Simulation summary

| Compound | Space group | Case | Method | Remark | Volume per atom [A^3/atom] | measured |
|---|---|---|---|---|---|---|
| full-Heusler NbFe2Al | Fm-3m | - | MACE-MPA-0 (machine-learned potential) | - | 13.0 | - |
| Pb4SnS3Se2 | I4mm | +1% uniaxial strain along [100] | r2SCAN | - | 27.6 | - |
| Hf2ZrSiO8 | P2, no. 3 | - | MACE-MPA-0 (machine-learned potential) | - | 12.9 | - |
| MoCrB4 | P6/mmm, no. 191 | - | PBE | - | 8.3 | - |
| Nb2C | P-3m1, no. 164 | - | PET-OMat-S (machine-learned potential) | - | 14.3 | - |
| AgBiV4O12 | P-1, no. 2 | uniaxially strained by +3% along [010] | PBE | - | 15.7 | - |
| CoPdB | Ima2, no. 46 | - | PBEsol | - | 10.0 | - |
| Li2MgSi2O6 | R-3, no. 148 | 6 GPa | PBE | - | 8.6 | - |
| WMoSe4 | P-6m2, no. 187 | - | PBE+D3(BJ) | - | 19.8 | - |
| Fe2Se3O9 | P63/m, no. 176 | - | PBEsol | not the ground state | 14.1 | volume 14.04 Å³/atom (293 K, diffraction) |
| In3Al3N5P | P3m1, no. 156 | +1.6% isotropic strain within the (0001) plane | r2SCAN | - | 14.5 | - |
| CoPt3Al6 | P3m1, no. 156 | - | PBEsol | - | 15.2 | - |
| Sn2C | P3m1, no. 156 | - | PBEsol | - | 20.2 | - |
| DyPtBi | F-43m | - | PET-OMat-S (machine-learned potential) | - | 25.5 | - |
| SiC | I-4m2, no. 119 | -1% isotropic strain within the (001) plane | PBEsol | - | 10.4 | unstrained SiC (27-layer polytype, R3m): volume 10.34 Å³/atom (diffraction) |
| Sc3InN4 | C2/m, no. 12 | -1% isotropic strain within the (001) plane | PET-MAD-S 1.6 (machine-learned potential) | - | 11.5 | - |
| Ni2NF | P-4m2, no. 115 | - | PET-MAD-S 1.6 (machine-learned potential) | - | 10.2 | - |
| Cr2AgO4 | Fd-3m, no. 227 | - | PBE+U | - | 11.9 | - |
| Hf2ZrSSe5 | P3m1, no. 156 | -0.8% isotropic strain within the (0001) plane | PBE+D3(BJ) | - | 23.6 | - |
| Sn3C2Ge | P3m1 | - | PET-OMAD-S (machine-learned potential) | - | 19.6 | - |
| SnGe7 | Pmm2 | - | r2SCAN | - | 24.3 | - |
| Ti4Co7Ge6 | Im-3m, no. 229 | 4 GPa | PBEsol | - | 12.5 | - |
| HfTi5N6 | P2/m, no. 10 | - | PBEsol | - | 9.7 | - |
| CdZn2STe2 | Cm, no. 8 | - | MACE-MPA-0 (machine-learned potential) | - | 28.3 | - |
| In2SeS | P2/m | - | PBE+D3(BJ) | - | 24.5 | - |
| T′-phase Pr2CuO4 | - | 10 GPa | PET-OMat-S (machine-learned potential) | - | 13.3 | Pr2CuO4 (I4/mmm) at ambient pressure: volume 13.69 Å³/atom (diffraction) |
| gamma′-Fe3NiN | - | - | revTPSS | - | 10.5 | - |
| NaNbSeS | P-6m2, no. 187 | - | LDA | - | 18.1 | - |
| GeSi3O8 | C2 | - | rigid-ion Morse (force field) | - | 14.5 | - |
| CoNiAs2 | P-3m1, no. 164 | uniaxially strained by -1.6% along [11-20] | PET-MAD-S 1.6 (machine-learned potential) | - | 13.6 | - |
| Ge5SiN8 | F-43m, no. 216 | -1% isotropic strain within the (001) plane | PBEsol | - | 9.6 | - |
| Cd3BiPAs2 | P-6m2, no. 187 | - | r2SCAN | - | 30.4 | - |